{"compound": "BaAuAs2", "space_group": "Cmcm", "method": "SevenNet-l3i5 (machine-learned potential)", "remark": "without LO-TO splitting", "highest zone-center phonon [cm-1]": 152}
{"compound": "wurtzite InP", "system": "+1.5% axial strain in the [1-100] direction", "measured": "InP (P63mc): band gap 1.42 eV (nanostructure, 300 K, photoluminescence)", "method": "B3PW91", "calculated band gap [eV]": 1.56}